Simulation summary

rutile MnF₂, biaxial ε∥ = +2.4%, (001) plane; SCAN (remark: not the ground state); net moment 1.7 μB per atom
Cu₃PS₄ (No. 7); r²SCAN; energy of formation -0.2 eV per atom
GeSi₃C₄ (No. 156); GGA-PBEsol; lowest optical phonon at the zone centre (negative if imaginary) 148.1 cm⁻¹; mean electronic relative permittivity 7.395
PbSn₄S₅ (No. 139), under biaxial strain of +1.6% in the (001) plane, other dimensions fixed; WC; energy relative to the unstrained cell 6.372 meV/atom; mean in-plane stress, positive in tension 2.464 GPa
HfZrO₄ (No. 65), biaxial ε∥ = +1%, (001) plane; GGA-PBEsol; calculated band gap 3.4 eV
Pt₆ZnAl (No. 123); MACE-MPA-0 (machine-learned potential); shear modulus (Hill average) 73.47 GPa; Young's modulus (Hill average) 197.9 GPa; elastic constant C11 331.5 GPa; elastic constant C12 128.4 GPa; elastic constant C13 185.6 GPa; elastic constant C33 274.3 GPa
Ta2GeTe (Imm2), +3% biaxial strain in the (010) plane; GGA-PBE; volume 20 Å³ per atom
Mg₂HfZrO₆ (No. 123); GGA-PBE (remark: doubtful: it includes the strain energy of another functional's geometry); energy of formation -2.5 eV per atom
cubic SrTiO3 (Pm-3m), +2.25% shear strain between [110] and [001]; r²SCAN; calculated smallest direct gap 2.545 eV [experiment: unstrained SrTiO3 (perovskite, Pm-3m): smallest direct gap = 3.75 eV (ellipsometry)]
GaAs (P63/mmc); PBE+D3; bulk modulus 75 GPa [experiment: GaAs (F-43m): bulk modulus = 75.3 GPa (298 K, adiabatic)]
SnSiGe2 (P3m1), P3m1 order with 33% unlike pairs; LAK (remark: doubtful: it includes the strain energy of another functional's geometry); energy of formation 0.1 eV per atom
Ag₂Cu₂OS (No. 35), under uniaxial strain of -3% in the [100] direction; B3LYP; calculated smallest direct gap 2.146 eV